DFT results

Compound & Space group & System & Functional & Remark & Result & observed \\
\hline
CdSnO₂ & Pm, no. 6 & - & PBE+D3(BJ) & - & formation energy from the elements -1.1 eV/atom & - \\
AlBAs₂ & - & 2D sheet & LDA & - & electron affinity 3.8 eV & - \\
Sr2TiRuO6 & I4/m & +1.5% uniaxial strain along [001] & PBE & - & calculated bandgap energy 0.0 eV & - \\
Li₅Sb & R32, no. 155 & +0.8% biaxial strain in the (0001) plane & PBE & - & calculated bandgap energy 0.0 eV & - \\
Li₆BSi₂ & P6̄2m, no. 189 & - & PET-OMat-S (machine-learned potential) & - & average volume per atom 13 Å3/atom & - \\
lead monoxide & - & 2D sheet, on the lattice of SnO & RPBE & - & ionization energy 4.6 eV & - \\
Ag₃In₂CoO₆ & C2/m, no. 12 & - & LAK & - & directional harmonic mean hole mass ⟨1/m_h*⟩⁻¹ 0.987 m0 & - \\
Ti₅RuAlC₃ & R3m, no. 160 & - & LDA & - & DOS within ~0.2 eV of E_F 0.432 states/eV per atom & - \\
PdPt2NiSi4 & Pm & - & MACE-MPA-0 (machine-learned potential) & - & lowest zone-center optical phonon frequency (negative if imaginary) 62.67 cm⁻¹ & - \\
Hf4S3Te3Se2 & - & sheet, +2% biaxial strain in its plane & HSE06 & - & ionization energy 5.3 eV & - \\
Y2Sc2GaN5 & R3m & - & SevenNet-l3i5 (machine-learned potential) & - & bulk modulus B 179 GPa & - \\
La₂Pd₃IrPb₄ & P4mm, no. 99 & - & WC & - & DOS within ~0.2 eV of E_F 0.687 states/eV per atom & - \\
Sc3AlO6 & R32 & - & LDA & doubtful: it includes the strain energy of another functional's geometry & formation energy from the elements -3.7 eV/atom & - \\
ordered In₀.₂₅Ga₀.₅Al₀.₂₅P & P4̄m2, no. 115 & +4.5% uniaxial strain along [001] & GFN1-xTB (tight binding) & - & elastic strain energy 9.514 meV/atom; axial stress under uniaxial loading (tensile positive) 3.090 GPa & - \\
ordered Ga₀.₅Al₀.₅N & P3m1, no. 156 & - & PBE & - & bulk modulus B 183 GPa & - \\
Ag2H & P-3m1 & - & LDA & - & formation energy from the elements 0.1 eV/atom & - \\
ordered WS₁.₂₅Se₀.₇₅ & Cm, no. 8 & +3% biaxial strain in the (100) plane & MACE-MPA-0+D3(BJ) (machine-learned potential) & - & average volume per atom 20 Å3/atom & - \\
w-boron monoarsenide & - & -1.2% biaxial strain in the (0001) plane & LDA & - & calculated bandgap energy 1.1 eV & unstrained BAs (zincblende, F-43m): band gap 1.82 eV \\
ordered MgSnS₀.₅Te₁.₅ & Pmmm, no. 47 & +3% biaxial strain in the (001) plane & PBE & - & DOS within ~0.2 eV of E_F 0.093 states/eV per atom & - \\
PbSn₄Te₅ & I4/mmm, no. 139 & - & SCAN & - & average volume per atom 32 Å3/atom & - \\
CSi₉ & I4̄, no. 82 & - & GFN1-xTB (tight binding) & - & directional harmonic mean hole mass ⟨1/m_h*⟩⁻¹ 0.529 m0; G_Hill 54.56 GPa; polycrystalline Young's modulus (Hill) 139.4 GPa; elastic stiffness coefficient c11 165.4 GPa; elastic stiffness coefficient c12 66.96 GPa & - \\
ordered W₀.₅Mo₀.₅PI & Pmc2₁, no. 26 & at 2 GPa & optB88-vdW & - & DOS within ~0.4 eV of E_F 0.598 states/eV per atom & - \\
YAl₂Ge₂ & P3̄m1, no. 164 & - & PBE & - & average volume per atom 21 Å3/atom & volume 20.52 Å³/atom (diffraction) \\
ordered W₀.₂₅Mo₀.₇₅Te₂ & Pm, no. 6 & +1% uniaxial strain along [010] & r2SCAN & - & DOS within ~0.4 eV of E_F 0.302 states/eV per atom & - \\